tetragonal Co1 Ge1 Ir1 Ti1 [No. 119]; GGA-PBEsol (remark: without LO-TO splitting); ω_max(Γ) 294 cm-1
hexagonal As4 Br1 K1 O6 [No. 191]; vdW-DF3-opt2; cell volume per atom 18.1 Å3/atom; vs experimental value: volume 17.91 Å³/atom (diffraction)
TiSe [P63/mmc], +0.5% uniaxial strain along [0001]; rMS-RPBEl; DOS near EF (about ±0.2 eV) 0.526 states/eV per atom; average electron speed at the Fermi level 2.511 10⁵ m/s; elastic strain energy 0.245 meV atom⁻¹; uniaxial tensile stress (negative in compression) 0.938 GPa
trigonal Hf2 Te6 Ti1 [No. 164]; r²SCAN+D3(BJ) (remark: without LO-TO splitting); ω_max(Γ) 254 cm-1
YIrPO [P4/nmm]; SevenNet-l3i5 (machine-learned potential); bulk modulus K 112 GPa
delafossite PdCoO2 [R-3m]; WC; DOS near EF (about ±0.2 eV) 0.174 states/eV per atom; average electron speed at the Fermi level 4.964 10⁵ m/s
rhombohedral Al2 Ca3 Se6 [No. 146]; r²SCAN; cell volume per atom 28.5 Å3/atom
In3GaSe2S2 [R3m], +1% biaxial strain in the (0001) plane; rev-vdW-DF2; theoretical minimum vertical band gap 0.313 eV
orthorhombic Mo1 N2 Ti2 V1 [No. 44]; MACE-MPA-0 (machine-learned potential) (remark: without LO-TO splitting); ω_max(Γ) 573 cm-1
trigonal In3 Rh2 [No. 164], -2.4% uniaxial strain along [0001], other dimensions held; HSE; theoretical VBM–CBM gap 0.00 eV
monoclinic F2 La1 Te2 Y1 [No. 10]; CAM-B3LYP+SOC; cell volume per atom 27.0 Å3/atom
TaWN [P31m], on the lattice of TaNbN; r²SCAN-L; DOS near EF (about ±0.2 eV) 0.486 states/eV per atom
trigonal Al3 Cu2 Ru1 [No. 164]; r²SCAN; phonon-induced electrical resistivity parallel to the basal plane at 300 K 10.06 μΩ cm; ρc (phonon-limited, 300 K) 12.11 μΩ cm; electron-phonon interaction constant lambda 0.246; mean free path le of conduction electrons at 300 K 13.75 nm
orthorhombic Ni1 Pd1 V4 [No. 65], -1.5% biaxial strain in the (001) plane; GGA-PBEsol; lowest q = 0 optical phonon frequency ν_opt (minus sign if imaginary) 114.5 cm-1
orthorhombic C3 Mg2 [No. 58], -3.6% biaxial strain in the (001) plane, other dimensions held; LDA; lowest q = 0 optical phonon frequency ν_opt (minus sign if imaginary) 87.09 cm-1; mean high-frequency relative permittivity 5.682; long-wavelength index of refraction (isotropic average) 2.384
tetragonal Ir1 Ni1 W2 [No. 123]; r²SCAN; mass density 18.21 g/cm³; average nearest-neighbour interatomic distance 2.669 Å; a 2.723 Å; c lattice constant 7.608 Å; average nearest-neighbor distance at the 12-coordinate Ni site 2.675 Å